[PBEsol+SOC] Ca2CoPt3 (space group C2/m): magnetic moment = 0.0 μ_B/atom
[HSE06+BSE] hexagonal BaCdNH (space group No. 186): optical transition energy (median) = 4.275 eV
[DFT-PBEsol] orthorhombic Ga₅SeS₄ (space group No. 71): density of states within about 0.2 eV of the Fermi energy = 0.414 states/eV per atom
[DFT-HSE06] rhombohedral hexalithium uranate (Li₆UO₆) (space group No. 166), +1% biaxial strain in the (0001) plane (remark: doubtful): electron effective mass m* = 9.04 m_0
[r2SCAN+rVV10] tetragonal HfNi₄S₄ (space group No. 121), +0.5% biaxial strain in the (110) plane: density of states within about 0.2 eV of the Fermi energy = 0.819 states/eV per atom, strain energy per atom = 0.302 meV atom⁻¹, average in-plane stress (tensile positive) = 0.665 GPa
[DFT-PBEsol] orthorhombic Pd₃Pt₃NiSn (space group No. 38): average volume per atom = 15 Å³ per atom
[DFT-PBEsol] rhombohedral ScBiS₃ (space group No. 161), -2% biaxial strain in the (0001) plane: strain energy per atom = 6.292 meV atom⁻¹, average in-plane stress (tensile positive) = -2.127 GPa
[r2SCAN-L] Cu2SO3 (space group P21/c): electron effective mass m* = 2.02 m_0
[DFT-r2SCAN] tetragonal Sc₃Au₂Ga (space group No. 123) (remark: without LO-TO splitting): ω_max(Γ) = 233 1/cm
[SevenNet-l3i5 (machine-learned potential)] rhombohedral Cd₄PbTe₅ (space group No. 166): average volume per atom = 30 Å³ per atom
[PET-OMat-S (machine-learned potential)] tetragonal Nb₅WCo₄ (space group No. 123) (remark: doubtful: it relaxed to a cell whose proportions differ from the given one's by over 8%): Hill-averaged shear modulus G_H = 51.99 GPa, isotropic Young's modulus in the Voigt–Reuss–Hill (VRH) scheme = 142.0 GPa, C11 = 254.9 GPa, C12 = 149.1 GPa, C13 = 148.2 GPa, C33 = 199.0 GPa
[MS-PBEl] monoclinic strontium tetrasulfide (SrS₄) (space group No. 15) (remark: doubtful: it includes the strain energy of another functional's geometry): formation energy per atom = -0.5 eV/atom
[PET-OMAD-S (machine-learned potential)] LaAu4Al3 (space group P4/mmm), on the lattice of LaAu4Ga3: bulk elastic modulus = 99 GPa
[HSE06+D3] triclinic C₃₄H₄₄ (space group No. 2), at 1.5 GPa: calculated direct band gap = 2.104 eV, harmonic average of the effective mass of holes over crystal directions = 5.013 m_0
[DFT-PBEsol] Mg2Hg3Zn2Te7 (space group R3m), -1.5% biaxial strain in the (10-10) plane: strain energy per atom = 3.098 meV atom⁻¹, average in-plane stress (tensile positive) = -1.006 GPa
[DFT-r2SCAN] monoclinic Ta₃Si₄Ge₂ (space group No. 5): density of states within about 0.2 eV of the Fermi energy = 0.343 states/eV per atom
[RPA@PBEsol] Heusler TiPd₂Al (remark: doubtful: it includes the strain energy of another functional's geometry): formation energy per atom = -0.8 eV/atom
[DFT-HSE06] monoclinic BeCdHg₄Zn₂Te₈ (space group No. 8), at 4 GPa: calculated direct band gap = 0.977 eV
[DD-r2SCANH] cesium sodium scandium chloride double perovskite, +1% biaxial strain in the (001) plane: calculated E_gap = 7.7 eV
[DFT-HSE06] orthorhombic iron distannide (FeSn₂) (space group No. 70), no spin: average volume per atom = 18 Å³ per atom; vs experimental value: FeSn2 (I4/mcm): volume 18.97 Å³/atom (diffraction)
[MACE-MPA-0 (machine-learned potential)] CaCoRuSiGe (space group P4mm): formation energy per atom = -0.6 eV/atom
[DFT-r2SCAN] trigonal ZrTaSTe₃ (space group No. 156) (remark: doubtful: it includes the strain energy of another functional's geometry): formation energy per atom = -0.8 eV/atom
[DFT (LDA)] tetragonal Ti₈Ru (space group No. 139), at 12 GPa: density of states within about 0.2 eV of the Fermi energy = 1.616 states/eV per atom
[OFR2] AgAuGa2S8 (space group P-1): density of states within about 0.4 eV of the Fermi energy = 0.380 states/eV per atom
[DFT-PBEsol] Hg2Zn2S3Te (space group R3m), +1% biaxial strain in the (11-20) plane: average volume per atom = 24 Å³ per atom
[DFT-HSE06] orthorhombic BaAg₂SiO₃Se (space group No. 35), +2% biaxial strain in the (100) plane, other dimensions held: mean NN distance = 2.047 Å, shortest bond length from Ba to its first coordination sphere = 2.666 Å, d_max from Ba to its first coordination shell = 2.880 Å
[DFT-PBEsol] monoclinic V₄Te₃Se₅ (space group No. 6): formation energy per atom = -0.5 eV/atom
[DFT-PBEsol] Sc5Co4Si (space group P4/mmm) (remark: doubtful): spin polarization near E_F = 36.08 %
[vdW-DF3-opt1] rhombohedral Nb₃Ru₂Mo₂ (space group No. 166): average volume per atom = 16 Å³ per atom
[DFT-PBEsol] IrCo2Pd2 (space group P4/n): average volume per atom = 13 Å³ per atom
[DFT-HSE06] Sr2Sc2O5 (space group P4/mmm), on the lattice of Sr2Lu2O5: calculated E_gap = 3.4 eV
[DFT-r2SCAN] tetragonal CsNaOsO₄ (space group No. 82): electron effective mass m* = 4.42 m_0